Ta2Nb2C3As2 in P-3m1 by r2SCAN meta-GGA => volume 13 Å³/atom
Ti4Cd4InB6 in P3m1 by r2SCAN meta-GGA => volume 14 Å³/atom
SrHPO4 in P212121 by HSE06 hybrid DFT => volume 12 Å³/atom
CrRu11AlGe11 in P3 by r2SCAN meta-GGA => volume 14 Å³/atom
V7Si in I4/mmm by r2SCAN meta-GGA => volume 13 Å³/atom
Mg9Hg8Br18 in P-31m by r2SCAN meta-GGA => volume 30 Å³/atom
Sc3Hf4N8 in C2/m by r2SCAN meta-GGA => volume 12 Å³/atom
Ca3B2P4 in C2/c by r2SCAN meta-GGA => volume 19 Å³/atom
NiSO4 in Cmcm by r2SCAN meta-GGA => volume 11 Å³/atom; vs lab value: volume 10.68 Å³/atom (diffraction)
Sm2Mg2NiCuBi4 in Pmm2 by HSE06+D3 => volume 24 Å³/atom
BiBTeO5 in P-1 by r2SCAN meta-GGA => volume 15 Å³/atom
RaMg2Sb2 in P-3m1 by r2SCAN meta-GGA => volume 34 Å³/atom
Hf6Zr8Pd7 in I4/mmm by DFT (PBEsol) => volume 19 Å³/atom
Co2GaSb in C2/m by r2SCAN meta-GGA => volume 15 Å³/atom
Be13C5N2 in C2 by r2SCAN meta-GGA => volume 7 Å³/atom
BaHfSi3O9 in P321 by r2SCAN meta-GGA => volume 14 Å³/atom; vs lab value: BaHfSi3O9 (P-6c2): volume 14.20 Å³/atom (diffraction)
Hf6BiN2 in P-31m by r2SCAN meta-GGA => volume 19 Å³/atom
InGa3Sb3As in P3m1 by r2SCAN+rVV10 => volume 28 Å³/atom
K2BaO2 in P-3m1 by r2SCAN+rVV10 => volume 21 Å³/atom
AgZn2AlTeS3 in Pmn21 by r2SCAN meta-GGA => volume 23 Å³/atom
ReAu11Bi6Sb12Te6 in P3 by r2SCAN meta-GGA => volume 26 Å³/atom
Ru5Rh7 in R3m by r2SCAN meta-GGA => volume 14 Å³/atom
NiAs-type NiSb by r2SCAN meta-GGA => volume 17 Å³/atom; vs lab value: volume 17.22 Å³/atom (diffraction)
TiTa2Tl in P4/nmm by r2SCAN meta-GGA => volume 20 Å³/atom